Computed values

* MgAuCuGa in F-43m: MACE-MPA-0 (machine-learned potential) V/N 16 Å3/atom
* hexagonal KCaScF<sub>6</sub> in #174: r²SCAN V/N 12 Å3/atom
* rock-salt gallium monotelluride: r²SCAN V/N 25 Å3/atom; vs experiment: GaTe (C2/m): volume = 29.94 Å³/atom (diffraction)
* defect stannite cadmium indium telluride: r2SCAN+SOC V/N 36 Å3/atom; vs experiment: CdIn2Te4 (I-4): volume = 34.10 Å³/atom (diffraction)
* orthorhombic HfTiGe<sub>2</sub>O<sub>8</sub> in #35: GGA-PBEsol V/N 10 Å3/atom
* Ce2N2Se in P-3m1: GGA-PBEsol V/N 18 Å3/atom
* Mn6Se4TeS in Cm: r²SCAN V/N 26 Å3/atom
* LaCuTe2 in P-421m: r²SCAN V/N 32 Å3/atom
* tetragonal Cu<sub>6</sub>TaVSe<sub>8</sub> in #115: LDA+U V/N 21 Å3/atom
* tetragonal V<sub>2</sub>ZnPd<sub>5</sub> in #139: GGA-PBEsol V/N 14 Å3/atom
* Zr2PtS6 in P-3m1, +3% uniaxial strain along [1-100]: r2SCAN+D3(BJ) V/N 22 Å3/atom
* tetragonal ordered In<sub>0.75</sub>Ga<sub>0.25</sub>Bi in #115: DFT-LDA V/N 35 Å3/atom
* tetragonal RuTiAl in #107: r2SCAN-L V/N 15 Å3/atom
* triclinic K<sub>2</sub>ScInI<sub>4</sub>Br<sub>2</sub> in #2: SevenNet-l3i5 (machine-learned potential) V/N 43 Å3/atom
* tetragonal RuRh<sub>2</sub>Pt in #119: r²SCAN V/N 14 Å3/atom
* Mo2SiGe in Pmmm: BEEF-vdW V/N 15 Å3/atom
* tetragonal Cu<sub>5</sub>SnSb in #123: r2SCAN+SOC V/N 16 Å3/atom
* tetragonal aluminum monophosphide in #136: r2SCAN+D3(BJ)-ATM V/N 21 Å3/atom
* Cs3Ta2BiO9 in P-3m1: SCAN+rVV10 V/N 14 Å3/atom
* Rb2CAs2 in C2/m: PET-OMat-S (machine-learned potential) V/N 37 Å3/atom
* orthorhombic Ga<sub>6</sub>NPSb<sub>4</sub> in #25: PET-OMat-S (machine-learned potential) V/N 25 Å3/atom
* orthorhombic NiCu<sub>3</sub> in #47: MACE-MPA-0 (machine-learned potential) V/N 12 Å3/atom
* MgCdC2N4 in R-3m, 2 + 2 superlattice: GGA-PBEsol V/N 12 Å3/atom
* monoclinic BaGeAs<sub>2</sub>O<sub>8</sub> in #12: r²SCAN V/N 14 Å3/atom
* orthorhombic Ti<sub>3</sub>Ru in #71: HSEsol V/N 15 Å3/atom
* orthorhombic YIn<sub>2</sub>AlN<sub>4</sub> in #25: GGA-PBEsol V/N 15 Å3/atom
* monoclinic RuAl<sub>7</sub> in #10: SG4 V/N 15 Å3/atom
* cubic Sc<sub>6</sub>TaSbO<sub>2</sub> in #225: HSE12s V/N 17 Å3/atom
* Cs2NaInH6 in Fm-3m, at 4.5 GPa: r2SCAN+D3(BJ)-ATM V/N 15 Å3/atom
* tetragonal AgCuPbSiTe<sub>4</sub> in #82: r2SCAN+rVV10 V/N 31 Å3/atom
* orthorhombic InGa<sub>6</sub>P<sub>7</sub> in #44: r2SCAN+D3(BJ)-ATM V/N 21 Å3/atom
* trigonal YAgSeS in #156: r²SCAN V/N 25 Å3/atom